r2SCAN predicts that tetragonal Co2Mo2W3Sc4Li2Na in #123 has a volume per atom of 18.9 A^3/atom.

HSE06 predicts that rhombohedral Sc15GdO24 in #148 has a calculated lowest direct bandgap of 5.56 eV.

HSE06 predicts that trigonal AlLaTeO6 in #163 has a magnetic moment per atom of 0.00 μ_B/atom.

r2SCAN+rVV10 gives the (10-2) surface of Tm2OS2 in P21/c (remark: 4f levels left out) an electron affinity at the semilocal level of 2.88 eV and an ionisation energy I at the semilocal level of 5.90 eV.

r2SCAN gives a (1 0 0)-oriented surface of cubic scandium pyrogermanate (Sc2Ge2O7) in #227 an E_vac − E_VBM of 6.61 eV.

the study of adsorption in HSE06+D4 (starting from r2SCAN's structures) gives monoclinic Rh2Ni3O6(1 3 1) surface in #12 an E_ads of H2O (HSE06+D4) of -0.99 eV, an E_ads of NH3 (HSE06+D4) of -1.59 eV and an adsorption energy of H2O relative to that of NH3 at the HSE06-D4 level of 0.59 eV.

PBEsol gives the (100) surface of Ni2Ge2P in P21/m (no spin) a specific surface energy of 0.88 J m-2.

PBEsol gives Pd16Se7 in I-43m a shear modulus of elasticity of 32 GPa and a tensile modulus of 89 GPa.

r2SCAN+rVV10 predicts that orthorhombic palladium tetrafluoride (PdF4) in #43 has a formation enthalpy of -1.39 eV per atom.

r2SCAN predicts that monoclinic W2Mg3N6 in #12 has a formation enthalpy of -0.76 eV per atom.

r2SCAN predicts that monoclinic ZrHf2CN2 in #15 has a compression modulus of 261 GPa.

HSE06 gives tetragonal TaHfAlO6 in #102 a calculated lowest direct bandgap of 4.53 eV, a crystallographic density Dx of 8.09 g/cc and a ΔE vs. competing phases of 54 meV/atom.

r2SCAN gives Sc5Pd4Pt5ZnSn4 in Imm2 a crystallographic density Dx of 10.59 g/cc, a crystal binding energy relative to isolated atoms of 5.12 eV per atom and a DOS at the Fermi level of 0.43 per eV per atom.

r2SCAN+rVV10 gives orthorhombic In7AsP6 in #36 a crystallographic density Dx of 4.89 g/cc, a ΔE vs. competing phases of 6 meV/atom and a crystal binding energy relative to isolated atoms of 3.41 eV per atom.

r2SCAN gives triclinic Sc7PtPdBi7Sr16O48(0 1 0) surface in #2 (remark: may be polar) a specific surface energy of 1.30 J m-2.

r2SCAN+rVV10 gives trigonal ScNa3Ge2Se6 in #149 a volume per atom of 24.8 A^3/atom.

r2SCAN predicts that tetragonal CuTi2Sb3 in #115 (remark: the magnetic order is undecided) has a magnetic moment per atom of 0.07 μ_B/atom.

RPBE predicts that tetragonal In3Ir(1 0 0) surface in #136 has a RPBE adsorption energy of H of -0.69 eV, a RPBE adsorption energy of S of -1.00 eV and a ΔE_H* − ΔE_S* (RPBE) of 0.31 eV.

r2SCAN+rVV10 predicts that triclinic Hf12NiBe11HgCs2Te12 in #1 has an equilibrium crystal shape (ECS) elongation of 1.02, a flatness of the Wulff polyhedron of 4.35, a percentage area of the main crystallographic form in the equilibrium habit of 67 %, a ⟨γ⟩_Wulff of 0.50 J m-2, a formation energy ΔEf for a 5 nm crystallite of -0.542 eV per atom and a Wadell sphericity of the Wulff polyhedron of 0.65.

r2SCAN gives tetragonal TiZn4Mg11S16(1 0 3) surface in #139 a specific surface energy of 0.61 J m-2.

r2SCAN gives the (111) surface of CaBi2Mn3O11 in Pn-3 a specific surface energy of 0.46 J m-2.

HSE06 gives cubic Al3Na4HSi3O12 in #218 a calculated lowest direct bandgap of 5.65 eV.

r2SCAN+rVV10 predicts that trigonal W2Tl6TeO18 in #150 has a volume per atom of 13.2 A^3/atom.

HSE06 gives orthorhombic Zr2CaO5 in #63 a calculated lowest direct bandgap of 5.98 eV.

PBEsol gives epsilon-indium sulfide a hydrogenic donor binding energy of 2.65 meV, an effective Bohr radius of a hydrogenic donor of 135.7 angstrom, a hydrogenic acceptor ionization energy EA of 33.54 meV, an effective Bohr radius of a hydrogenic acceptor of 10.4 angstrom and a static relative permittivity εr screening a point charge of 20.1.

Measurements on BaMnO3 (R-3m) find a volume of 12.93 Å³/atom (diffraction). r2SCAN gives 4H-barium manganite a volume per atom of 12.7 A^3/atom.

r2SCAN+rVV10 predicts that InGa2O4F in R-3m (anion: F) has an energy change on hydrolysis to give HF of 0.26 eV per H₂O.

r2SCAN predicts that monoclinic Zr5AsP3 in #8 has a formation enthalpy of -1.28 eV per atom.

DD-RSH-CAM with spin-orbit coupling predicts that tetragonal NbZrBaRbO6 in #129 has a calculated bandgap energy of 4.73 eV.

r2SCAN predicts that monoclinic Ga5IrReSi(1 1 1) surface in #12 has a specific surface energy of 1.02 J m-2.

r2SCAN+rVV10 predicts that tetragonal SrNaTeF in #129 has a magnetic moment per atom of 0.00 μ_B/atom.

r2SCAN gives Pt6ZnAl in P4/mmm a crystallographic density Dx of 17.78 g/cc, a ΔE vs. competing phases of 7 meV/atom, a crystal binding energy relative to isolated atoms of 5.44 eV per atom and a DOS at the Fermi level of 0.74 per eV per atom.